Sc₂Zr₂Ti₃MnP₄ (space group Cmm2)
functional: PBEsol+DMFT
largest long-lived d-shell local moment in the paramagnetic state: 1.575 μ_B
largest unscreened (instantaneous) d-shell local moment: 2.472 μ_B
effective mass enhancement: 1.691

SnAt₂, nanosheet
functional: r²SCAN
electron affinity (EA): 3.8 eV

FrNa₂AsS₄ (space group I-42m), Te_S center, 1 in 16
functional: HSE
theoretical max. energy gap near EF: 2.784 eV
theoretical occupied-unoccupied gap: 2.784 eV

BaPd₂GaSb(100) (space group P4/nmm), 4.6 Å film
functional: DFT-LDA
remark: doubtful: it includes the strain energy of another functional's geometry
E_surf: 0.9 J/m^2

Sc₂AsSb (space group P6₃/mmc), Liᵢ⁰ center, 32-atom cell
functional: rMS-RPBEl
mean density of states in a window of roughly ±0.4 eV centred on EF: 0.306 states/eV per atom

Te2O3F2 (space group P-1), Se substituting for O (site 3 of 3), 1 in 12
functional: r²SCAN+D3(BJ)
substitution energy: 3.1 eV

Zn₂VO₄ (space group Imma), In_Zn center (6-fold site), 1 in 8
functional: HSE
remark: doubtful
theoretical max. energy gap near EF: 0.623 eV

Ti₆Mo₂AlCo₃ (space group Cmmm)
functional: r²SCAN
magnetic moment: 0.1 μB/atom

La4Sc (space group I4/mmm), (101) surface, 7.2 Å film
functional: PET-OMat-S (machine-learned potential)
E_surf: 0.8 J/m^2

BaMgPt2Zn (space group I-4m2), neutral Mg vacancy, 25-atom cell
functional: r²SCAN
mean density of states in a window of roughly ±0.4 eV centred on EF: 0.310 states/eV per atom

δ-yttrium(II) hydride (space group Fm-3m)
functional: MACE-MPA-0 (machine-learned potential)
Hill shear modulus: 61.50 GPa
E_VRH: 151.4 GPa
elastic constant C11: 145.0 GPa
elastic constant C12: 68.08 GPa
elastic constant C44: 84.21 GPa
Hill-averaged Poisson ratio: 0.231
measured: shear modulus = 56.6 GPa (polycrystal, resonant ultrasound spectroscopy), Young's modulus = 139 GPa (polycrystal, resonant ultrasound spectroscopy)

Au3InSnBi (space group R3), neutral Bi interstitial, 24-atom cell, from the pure elements
functional: MS0
remark: doubtful: it includes the strain energy of another functional's geometry
defect formation energy: 0.2 eV